Computed values

Compound	Symmetry	System	Method	Remark	Result	lab value
Li23 Nb8 O32	Cm	(010) slab, on: anion	r²SCAN	-	adsorption energy of atomic hydrogen on a surface anion -2.73 eV	-
LaTi3NbN5	Pmm2	(105) surface	r²SCAN	-	surface energy per unit area 1.25 J m-2	-
Co4 Mn2 Nb1 Sb4	P4/mmm	-	r²SCAN	-	average surface energy of the equilibrium crystal shape 0.65 J m-2; proportion of the equilibrium particle surface occupied by the dominant facet type 60 %; flatness of the Wulff construction 1; elongation of the crystal's equilibrium form 1.68; equilibrium morphology sphericity 0.86; formation energy of a 5-nanometer particle 0.087 eV/atom	-
H4 Ti11	R-3m	(0001) slab	r²SCAN	-	surface energy per unit area 0.98 J m-2	-
praseodymium cobaltate	R-3c	-	r²SCAN	-	V/N 10.8 Å³ per atom	PrCoO3 (Pm-3m): volume 10.80 Å³/atom (diffraction)
Fe2 O5 Sr2	Ima2	-	r²SCAN	-	oxygen evolution overpotential η 1.00 V; ΔG_O* − ΔG_OH* 1.29 eV; free energy of adsorption ΔG_ads of OH -0.53 eV; absolute deviation of ΔG_O − ΔG_OH from 1.6 eV 0.31 eV	-
Ti2Si3Se	Cmcm	-	r2SCAN+rVV10	-	E_form -0.77 eV/atom	-
Mg1 O8 Pt2 Zn3	Cmm2	(001) slab	r²SCAN	may be polar	surface energy per unit area 1.41 J m-2	-
Ag8 Ba2 Cd6 Pd3	R-3m	-	r²SCAN	-	magnetic moment 0.00 μB per atom	-
Fe2 Mn8 V9	R-3m	-	r²SCAN	-	bulk modulus B 107 GPa	-
As4 In1 Th5	R-3m	-	r²SCAN	-	V/N 28.3 Å³ per atom	-
dibarium ferrite	Imma	-	r2SCAN+U	-	E_form -2.34 eV/atom	-
Ba1 Ni2 P4	Cccm	(013) slab, without spin polarization	r²SCAN	-	surface energy per unit area 0.67 J m-2	-
Nd2 O4 Sr1	Pnma	-	HSE	4f levels left out	calculated Eg (direct) 4.75 eV	-
Ca4 Cu3 Ga1	Pmc2₁	(012) slab	r²SCAN	-	surface energy per unit area 0.78 J m-2	-
Cd3ZnO4	Pmn21	-	r²SCAN	-	E_form -1.32 eV/atom	-